AlAu₂Cu₉ (space group P3̄m1) by WC -> volume 12.7 Å³/atom
YGaAl₂ (space group P4/mmm) by r2SCAN+rVV10 -> volume 18.9 Å³/atom
KRhSSe (space group R3m) by N12 -> volume 21.1 Å³/atom
chalcopyrite silver gallium sulfide, -1.5% uniaxial strain along [001] by WC -> volume 21.2 Å³/atom; vs measured: unstrained AgGaS2 (I-42d): volume = 21.15 Å³/atom (diffraction)
Ga5Al2P3Sb4 (space group R3m), +1.5% biaxial strain in the (0001) plane by PET-OMAD-S (machine-learned potential) -> volume 25.4 Å³/atom
LuIr (space group P6₃/mmc), +2.4% uniaxial strain along [0001] by N12 -> volume 21.3 Å³/atom; vs measured: unstrained LuIr (Pm-3m): volume = 18.46 Å³/atom (diffraction)
RuCo₂Al₃ (space group P4/mmm) by AM05 -> volume 11.9 Å³/atom
Sn₂SiGeSe₈ (space group P1̄) by PET-OMat-S+D3(BJ) (machine-learned potential) -> volume 23.9 Å³/atom